First-principles data

YMnAl (P4/nmm, no. 129) / PET-OMat-S (machine-learned potential) / energy of formation: -0.21 eV/atom
zinc-blende CdTe, (110) slab, thickness t = 11.4 Å / HSE06 / ionization energy: 5.69 eV; vs measured: ionisation energy 5.78 eV ((110) face)